We ran rVV10 on β-InSe [P63/mmc] (+1% uniaxial strain along [11-20]) and found that its volume is 31.0 Å^3/atom.
When La4Zr4Bi3Pb [I4mm] is calculated with r²SCAN, the DOS within ~0.4 eV of EF is 0.948 states/eV per atom, the frequency of the highest optical mode at Γ in the computed cell is 195.5 1/cm and the excess enthalpy over a mechanical mixture of P4/nmm LaZrBi and P4/nmm LaZrPb is -2.141 meV per atom.
We ran r²SCAN on CsRbH4P2 [Pm] (remark: doubtful) and found that its hole effective mass (harmonic mean over directions) is 0.819 m_0.
We ran r²SCAN on NbZr2CN2 [Imm2] and found that its volume is 11.9 Å^3/atom.
When BeZn2Te3 [P3m1] (P = 2 GPa) is calculated with r²SCAN, the minimum optical phonon frequency ω_min at the Γ point (imaginary modes negative) is 40.15 1/cm.
When epsilon-Bi2O3 [Pccn] (+3% biaxial strain in the (100) plane) is calculated with LDA, the E_strained − E_unstrained is 8.381 meV per atom and the average in-plane normal stress (+ tensile, − compressive) is 2.553 GPa.
We ran GGA-PBEsol on ZrTiSi [I4/mmm] ((001) in-plane biaxial strain of +2.4%) and found that its minimum optical phonon frequency ω_min at the Γ point (imaginary modes negative) is 131.8 1/cm.
We ran optPBE-vdW on V3Ru [Immm] and found that its formation energy from the elements is -0.30 eV/atom.
We ran r²SCAN on CuAu-ordered CuInS2 [P-4m2] and found that its volume is 21.2 Å^3/atom. Measurements on CuInS2 (I-42d) find a volume of 21.22 Å³/atom (diffraction).
When AlBr2I [Cmcm] is calculated with HSE06, the theoretical minimum direct energy gap is 2.548 eV.
When CaBi2S4 [Cmcm] is calculated with GGA-PBEsol, the formation energy from the elements is -0.88 eV/atom.
We ran AM05 on In3GaAl2N6 [P3m1] (+1.2% biaxial strain in the (0001) plane) and found that its volume is 13.3 Å^3/atom.